Task: estimate the PBEsol result for wurtzite InP.
Answer: shear modulus (Hill average) 32.18 GPa, Young's modulus (Hill average) 83.33 GPa, elastic constant C11 114.2 GPa, elastic constant C12 49.81 GPa and elastic constant C13 37.38 GPa
In experiments on InP (F-43m), the shear modulus is 34.3 GPa (isotropic average of measured elastic constants) and the Young's modulus is 95 GPa (polycrystal).

Task: estimate the HSE06 result for ordered AgAlS<sub>0.5</sub>Se<sub>1.5</sub> in No. 156.
Answer: calculated band gap 0.00 eV

Q: What does r2SCAN give for C54 TiSi2 in Fddd?
A: The longest distance from Ti to its first shell of neighbours is 2.780 Å.

Task: estimate the r2SCAN result for a sheet of ZrSn3S8 (-2.4% biaxial strain in its plane).
Answer: mean distance to the nearest neighbour 2.545 Å, height between the outermost atoms 3.069 Å, shortest distance from Zr to its first shell of neighbours 2.547 Å and longest distance from Zr to its first shell of neighbours 2.594 Å

Task: estimate the PBEsol result for cubic CsSnBr<sub>3</sub>.
Answer: lattice constant a 5.782 Å, density 4.220 g/cm³, mean distance to the nearest neighbour 3.131 Å, shortest distance from Cs to its first shell of neighbours 4.089 Å and longest distance from Cs to its first shell of neighbours 4.089 Å
In experiments on it, a = 5.803 Å (cubic perovskite, 300 K, powder XRD).

Q: What does LDA give for Na<sub>2</sub>NiO<sub>2</sub> in No. 71 (+3% axial strain in the [100] direction)?
A: The calculated band gap is 0.48 eV.

Task: estimate the PBEsol result for Ge5Si11 in Pm (-1% biaxial strain in the (001) plane).
Answer: volume 20.6 Å³/atom

Task: estimate the PBEsol result for ZrSiC<sub>2</sub> in No. 156 (remark: doubtful: it includes the strain energy of another functional's geometry).
Answer: formation energy 0.01 eV/atom

Task: estimate the PET-MAD-S 1.6 (machine-learned potential) result for AgHgAsS3 in Cc (-4.5% biaxial strain in the (001) plane).
Answer: volume 22.0 Å³/atom
Measurements on unstrained AgHgAsS3 (Cc) find a volume of 21.86 Å³/atom (diffraction).

Q: What does WC give for NaReO4 in I41/a (+2.4% biaxial strain in the (001) plane) (remark: doubtful)?
A: The hole mass (harmonic mean over directions) is 3.202 m_e.

Q: What does PET-OMAD-S (machine-learned potential) give for Al2TaSbO8 in P2?
A: The bulk modulus is 207 GPa.

Q: What does LDA give for PbGePAs in No. 160 (keeping the PbSnPAs lattice)?
A: The calculated band gap is 0.00 eV.